rhombohedral tungsten(IV) sulfide, 2D sheet, 2-layer slab; PBE+D3(BJ) (remark: doubtful); conduction band minimum below the vacuum level 3.88 eV
Li$_2$TaNbO$_6$ in Amm2; MACE-MPA-0 (machine-learned potential); shear modulus (VRH average) 16.62 GPa; Hill-averaged Young's modulus 45.86 GPa; polycrystalline Poisson's ratio ν (Hill average) 0.380; longitudinal wave speed c$_L$ in a polycrystal 4.445 km/s; aggregate shear-wave velocity V$_S$ 1.957 km/s; Debye characteristic temperature from elastic data 268.6 K
MgLa$_6$In in Cm; r2SCAN meta-GGA; density of states N(E) averaged over approximately E$_F$ ± 0.4 eV 1.210 states/eV per atom
SC16 gallium monoarsenide, (110) facet, 9.7 Å thick film; r2SCAN meta-GGA (remark: doubtful: it includes the strain energy of another functional's geometry); surface energy γ 0.75 J/m2 [experimental value: GaAs (zinc-blende, F-43m): surface energy 0.86 J/m² ((110) face)]
ordered Zr$_{0.2}$Ti$_{0.8}$N in C2/m, neutral antisite zirconium on the titanium sublattice (Zr$_\text{Ti}$) (site 1 of 2), periodic cell with 30 atoms; r2SCAN meta-GGA; average displacement of first-nearest-neighbor atoms away from the defect site 0.056 Å; max. displacement of host atoms 0.064 Å
Sr$_2$PtAgAs$_2$ in P$\bar{6}$m2; DFT (PBEsol); unit-cell edge length a 4.341 Å; c 8.725 Å
molybdenum, (110) facet, 19.8 Å thick film; DFT (PBEsol) (remark: doubtful: it includes the strain energy of another functional's geometry); surface energy γ 3.23 J/m2 [experimental value: Mo (Im-3m): mean surface energy 3 J/m²]
Cd$_3$SeTe$_2$ in Imm2; DFT (PBE); unit-cell edge length a 4.572 Å; lattice parameter b 13.71 Å; c 6.444 Å; crystal density 5.521 g/cm^3; mean distance to the closest neighbouring atom 2.741 Å; minimum atomic pair distance r$_{min}$ 2.683 Å
W$_3$GeSi$_5$ in Fmm2, (100) facet, 4.6 Å thick film; DFT (PBEsol); mean distance to the closest neighbouring atom 2.545 Å; geometric slab thickness excluding atomic radii 3.100 Å; minimum atomic pair distance r$_{min}$ 2.519 Å
In$_4$AlPAs$_4$ in Cm, neutral native aluminum interstitial (Al$_\text{i}$), 30-atom supercell, referenced to the pure elements; WC (remark: doubtful: it includes the strain energy of another functional's geometry); defect formation energy 2.41 eV
Hf$_2$Ta$_2$NbC$_5$ in Cm, substitutional scandium impurity at the tantalum site (Sc$_\text{Ta}$) (site 2 of 2), 1/6 substitution; r2SCAN meta-GGA; substitution energy E$_{sub}$ -0.76 eV
Ti2NbN3 in I4/mmm, (001) surface, 6.5 Å film; DFT (PBEsol); work function 3.05 eV
BaGe$_3$ in P6$_3$/mmc; DFT-LDA (remark: doubtful: the k-mesh, or the interpolation on it, may be too coarse); crystal density 6.131 g/cm^3; mean distance to the closest neighbouring atom 2.760 Å; unit-cell edge length a 6.652 Å; c 5.021 Å; mean separation ⟨d⟩ between germanium and its 10 closest neighbors 3.038 Å [experimental value: a = 6.829, c = 5.03 Å (293 K, powder XRD)]
titanium(III) phosphide in P6$_3$/mmc, (11$\bar{2}$0) facet, 3.5 Å thick film; PET-OMat-S (machine-learned potential); surface energy γ 1.17 J/m2
ordered CdSe$_{0.25}$S$_{0.75}$ in P$\bar{4}$3m; r2SCAN meta-GGA; calculated band gap 1.36 eV
ZrOs in Pm$\bar{3}$m, (110) facet, 9.3 Å thick film; DFT (PBE); work function 4.35 eV
LiFeP in P4/nmm, substitutional copper impurity at the lithium site (Cu$_\text{Li}$), dopant: Cu, 25%; rSCAN; density of states N(E) averaged over approximately E$_F$ ± 0.4 eV 0.527 states/eV per atom
tetragonal germanium(IV) oxide; HSE06@PBE; calculated maximum gap around the Fermi energy 3.412 eV; calculated occupied-unoccupied gap 3.412 eV [experimental value: band gap 4.68 eV (rutile, 10 K, optical absorption)]
Hf$_6$O in P$\bar{3}$1c, neutral native oxygen interstitial (O$_\text{i}$), 42-atom supercell, Hf-rich conditions; r2SCAN meta-GGA; defect formation energy 0.62 eV
ordered W$_{0.5}$Mo$_{0.5}$N in P3m1, neutral missing tungsten atom (v$_\text{W}$), 36-atom supercell, referenced to the pure elements; DFT (PBE); defect formation energy 1.70 eV
InGa2As3 in Cm, neutral Ga vacancy, 30-atom cell, from the pure elements; PET-MAD-S 1.6 (machine-learned potential); defect formation energy 3.66 eV
WMo2S6 in Cm, sheet, 1 layer; PBE+D3(BJ); cleavage energy 0.54 J/m2
In$_2$ScAlN$_4$ in P2/m; DFT (PBE); electron effective mass m* 0.14 mₑ
HgTe in F-43m; DFT (PBEsol); volume per atom 34.5 Å³ per atom [experimental value: volume 34.01 Å³/atom (diffraction)]